[PBEsol] rhombohedral Al4 Cd1 P4 S1 (R3m): volume = 21.1 Å^3/atom
[PET-OMat-S (machine-learned potential)] rhombohedral H1 Mg2 N1 (R3̄m): volume = 11.1 Å^3/atom
[r2SCAN] tetragonal magnesium rhodium gallium silicide Mg₂Rh₄GaSi (P4/mmm): volume = 13.5 Å^3/atom
[LDA] monoclinic CaGe₂O₅, -2% uniaxial strain along [010]: volume = 10.9 Å^3/atom; vs measured: unstrained CaGe2O5 (P1): volume 11.28 Å³/atom (diffraction)
[MACE-MPA-0 (machine-learned potential)] Ca2Hf3O8 (C2/m): volume = 14.4 Å^3/atom
[CHGNet 0.3.0+D3(BJ) (machine-learned potential)] InGa3N4 (Pm): volume = 12.4 Å^3/atom
[HISS] zircon-type scandium vanadate (I4₁/amd), at 6 GPa: volume = 11.2 Å^3/atom; vs measured: ScVO4 (I41/amd) at ambient pressure: volume 11.72 Å³/atom (diffraction)
[PBEsol] BaCaAuBi (F-43m): volume = 30.5 Å^3/atom
[PBEsol] rhombohedral gallium(III) sulfide (R3̄c): volume = 18.0 Å^3/atom; vs measured: Ga2S3 (Cc): volume 21.34 Å³/atom (294 K, diffraction)
[LDA] tetragonal Hg-Zn-Sn-Bi compound HgZnSn₂Bi₄ (I4̄): volume = 34.5 Å^3/atom
[TM] tetragonal Zr-Ti-Ru compound ZrTi₂Ru (P4/mmm): volume = 17.0 Å^3/atom
[PET-MAD-S 1.6 (machine-learned potential)] tetragonal B3 N2 P1 (I4̄m2): volume = 7.6 Å^3/atom
[MS0] tetragonal Zr-Nb-Al compound ZrNb₂Al (P4/mmm): volume = 18.5 Å^3/atom
[r2SCAN] trigonal sodium calcium lanthanum bromide NaCaLaBr₆ (P3), -2.25% biaxial strain in the (11-20) plane: volume = 27.8 Å^3/atom
[r2SCAN+D3(BJ)-ATM+SOC] orthorhombic Ta-W-Nb-Mo compound Ta₃W₆Nb₂Mo (Immm): volume = 16.5 Å^3/atom
[r2SCAN] orthorhombic silver indium chloride Ag₂InCl₃ (Immm): volume = 25.5 Å^3/atom
[TPSS] tetragonal Zr-Au-Sn compound ZrAuSn₂ (P4/mmm): volume = 21.1 Å^3/atom
[PBEsol] GaAlB2N4 (Cm), -0.8% biaxial strain in the (100) plane: volume = 8.2 Å^3/atom
[GFN1-xTB (tight binding)] trigonal S1 Se1 W1 (P3̄m1), -0.8% biaxial strain in the (0001) plane: volume = 17.7 Å^3/atom
[PBEsol] rhombohedral cesium rubidium sodium antimonide CsRb₂Na₃Sb₂ (R3̄m): volume = 41.9 Å^3/atom
[HISS] Sr2TiSnO6 (C2/m): volume = 12.3 Å^3/atom
[rVV10] rhombohedral calcium thioaluminate (R3̄m): volume = 22.6 Å^3/atom
[HSE06] TiNbRu3Ag (Amm2): volume = 14.9 Å^3/atom
[PET-OMat-S (machine-learned potential)] rhombohedral Ca2 S1 Se1 (R3̄m): volume = 24.9 Å^3/atom